Simulation summary

Within MS2, cubic scandium oxide in Ia$\bar{3}$ is found to have a stiffness matrix element C33 of 283 GPa, a stiffness matrix element C44 of 91.1 GPa and a stiffness matrix element C66 of 91.1 GPa.
Experimentally, PdPb2 (I4/mcm) has a Debye temperature of 152 K (calorimetric, low-temperature specific heat). Within revPBE, PdPb$_{2}$ intermetallic in I4/mcm is found to have a longitudinal sound speed c$_{l}$ of 2.62 km s⁻¹, a transverse sound velocity of 1.14 km s⁻¹ and a T$_{D}$ of 130 K.
As measured, SnMnCo2 (Fm-3m) has a formation enthalpy of -62.41 kJ/mol, or -0.1617 eV/atom (powder, 298 K, high-temperature direct synthesis calorimetry). Within PET-OMATPES (a learned potential that was trained on r2SCAN), at its own relaxed structure and not DFT's, Heusler SnMnCo$_{2}$ is found to have a heat of formation of -0.2 eV per atom.
Experimentally, ZnCr2O4 (Fd-3m) has a volume of 10.32 Å³/atom (298 K, diffraction). zincochromite (zinc chromite) was studied in HSEsol, where its cell volume per atom equals 10 Å^3/atom.
Ga$_{2}$BaGe$_{2}$O$_{8}$ in P2$_{1}$/c (after r2SCAN+rVV10 structural relaxation) was studied in r2SCAN, where its clamped-ion dielectric permittivity ε(∞) equals 2.91.
IrSn$_{2}$ intermetallic in Fm$\bar{3}$m was studied in r2SCAN+D4, where its heat of formation equals -0.3 eV per atom.
Experimentally, KMnF3 (Pm-3m) has a = 4.19 Å (perovskite, cubic or pseudocubic perovskite cell). cubic perovskite KMnF3 in Pm-3m was studied in vdW-DF2, where its unit-cell edge length a equals 4.274 Å.
the potassium sodium tin selenide K$_{3}$NaSn$_{3}$Se$_{8}$ in P4/nbm was studied in optB86b-vdW, where its heat of formation equals -0.8 eV per atom.
In experiments on TiBe12 (I4/mmm), the bulk modulus is 117 GPa (D2b). TiBe12 in I4/mmm was studied in r2SCAN0, where its bulk modulus K equals 133 GPa.
Experimentally, BaFe12O19 (P63/mmc) has a volume of 10.55 Å³/atom (diffraction). M-type hexaferrite BaFe$_{12}$O$_{19}$ was studied in PBE0, where its cell volume per atom equals 11 Å^3/atom.
Experimentally, AgBiP2Se6 (R-3) has a volume of 25.30 Å³/atom (293 K, diffraction). Within LDA, AgBiP2Se6 in R-3 is found to have a cell volume per atom of 24 Å^3/atom.
A15 GaCr$_{3}$ was studied in r2SCAN-L, where its net spin moment equals 0.0 Bohr magnetons per atom.
Experiment gives SbSBr (Pnma) a band gap of 2.2 eV (single crystal, photoconductivity spectrum). SbSBr (antimony sulfobromide) in Pnma was studied in HSE06, where its theoretical minimum direct band gap equals 2.49 eV.
As measured, TlBr (Pm-3m) has a shear modulus of 8.9 GPa, a Young's modulus of 23 GPa, a Poisson's ratio of 0.33, a C11 of 37.6 GPa (cubic, single crystal, 298 K) and a C12 of 14.8 GPa (single crystal, 293 K, ultrasonic). Within vdW-DF-cx, CsCl-type thallium bromide is found to have a shear modulus (isotropic average) of 12.0 GPa, an isotropic Young's modulus of 31.3 GPa, an effective isotropic Poisson ratio of 0.302, a stiffness matrix element C11 of 43.4 GPa, a stiffness matrix element C12 of 17.8 GPa and a stiffness matrix element C13 of 17.8 GPa.
When Co3S4 (Fd-3m) is measured, the formation enthalpy is -359.2 kJ/mol, or -0.5318 eV/atom (298 K). Within BLYP, spinel tricobalt tetrasulfide is found to have a heat of formation of -0.4 eV per atom.
AlV4S8 in F-43m was studied in PBEsol, where its cell volume per atom equals 17 Å^3/atom.
Experimentally, NaSb (P21/c) has a formation enthalpy of -66.2 kJ/mol. Within optB88-vdW, the sodium antimonide NaSb in P2$_{1}$/c is found to have a heat of formation of -0.4 eV per atom.
Within PBEsol, KPb$_{2}$Cl$_{5}$ (potassium lead chloride) in P2$_{1}$/c (remark: it relaxed far from the starting structure) is found to have an ω$_{max}$(Γ) with LO-TO splitting of 223 cm⁻¹.
In experiments on CdSnP2 (I-42d), the band gap is 1.23 eV (77 K, direct, A transition, photoluminescence). Within r2SCANh, cadmium tin phosphide chalcopyrite is found to have a theoretical band gap E$_{g}$ of 1.3 eV.
kyawthuite (BiSbO4) in C2/c was studied in B3LYP, where its ω$_{max}$(Γ) with LO-TO splitting equals 766 cm⁻¹.
In experiments on SnTiCo2 (Fm-3m), a = 6.073 Å (298 K). Within r2SCAN+rVV10, Heusler SnTiCo$_{2}$ is found to have a unit-cell edge length a of 6.037 Å.
Within optB88-vdW, Ba2SmInSe5 in Cmc21 is found to have a heat of formation of -1.7 eV per atom.
Experiment gives GaF3 (R-3c) a band gap of 9.8 eV. GaF3 in R-3c was studied in AM05, where its theoretical minimum direct band gap equals 4.89 eV.
Within BEEF-vdW, beta-potassium hexafluoroaluminate is found to have a theoretical band gap E$_{g}$ of 6.5 eV.
In experiments on Na3PS4 (P-421c), the volume is 21.44 Å³/atom (300 K, diffraction). tetragonal Na3PS4 in P-421c was studied in AM05, where its cell volume per atom equals 22 Å^3/atom.
As measured, KTaO3 (Pm-3m) has a bulk modulus of 230 GPa. cubic perovskite potassium tantalate was studied in r2SCAN+D4, where its bulk modulus K equals 211 GPa.
wulfenite (lead molybdate) in I4$_{1}$/a was studied in BLYP (remark: the highest of several in any direction), where its zone-center LO phonon frequency equals 847 cm⁻¹.
Within PBE0, calcite-type iron borate is found to have a theoretical band gap E$_{g}$ of 4.5 eV.
Measurements on GaHfNi2 (Fm-3m) find a volume of 13.81 Å³/atom (diffraction). Within revPBE, Heusler GaHfNi$_{2}$ is found to have a cell volume per atom of 14 Å^3/atom.
In experiments on VOCl (Pmmn), the volume is 16.44 Å³/atom (diffraction). VOCl (vanadium(III) oxychloride) in Pmmn was studied in optB88-vdW, where its cell volume per atom equals 16 Å^3/atom.
In the lab, Cs3Bi2Br9 (P-3m1) shows an optical gap of 2.58 eV (layered vacancy-ordered triple perovskite, powder, 300 K, diffuse reflectance). Cs3Bi2Br9 in P-3m1 was studied in RPBE, where its theoretical band gap E$_{g}$ equals 2.8 eV.
Within r2SCAN, Li$_{2}$WO$_{6}$Te in P2$_{1}$/c is found to have a heat of formation of -2.0 eV per atom.